Formula, Space group, Case, Functional, Result, measured
Ti₂NbVO₈, "Cmm2, #35", -, SevenNet-l3i5 (machine-learned potential), polycrystalline shear modulus in the Voigt-Reuss-Hill approximation 76.17 GPa; aggregate Young's modulus Y (VRH) 202.3 GPa; maximum phonon frequency at Γ (simulation cell) 759.3 cm⁻¹; enthalpy of mixing ΔH_mix from the P4̄21m end members TiVO₄ and TiNbO₄ -82.47 meV/atom, -
double perovskite strontium copper tellurate, -, -, GGA-PBEsol, unit-cell parameter a 5.410 Å; unit-cell edge length c 8.553 Å, "a = 5.432, c = 8.467 Å (powder XRD)"
rutile titania, -, "(001) face, 5.9 Å thick", r²SCAN, calculated min. direct gap 3.097 eV, "bulk TiO2 (rutile, P42/mnm): smallest direct gap 3.2 eV"
SbVSe4, -, sheet, GGA-PBE, WF 5.29 eV, -
IrPd, P4/mmm, "(110) surface, 7.8 Å film", GGA-PBEsol, DOS near EF (about ±0.2 eV) 1.429 states/eV per atom, -
SnGeO4, Cmmm, "(010) surface, 13.1 Å film", HSE06@PBE, calculated energy gap 2.52 eV, -
WVS₂Te₂, "P6̄m2, #187", -, PBE+D3(BJ), DOS near EF (about ±0.4 eV) 0.430 states/eV per atom; spin polarisation of the electronic states near the Fermi level -23.94 %; largest on-site spin moment 0.673 μ_B, -
ferrous iodide, "P3̄m1, #164", "2D form, layer number N = 1", rVV10, DOS near EF (about ±0.2 eV) 1.139 states/eV per atom; spin polarisation of the electronic states near the Fermi level -97.62 %; largest on-site spin moment 3.383 μ_B, -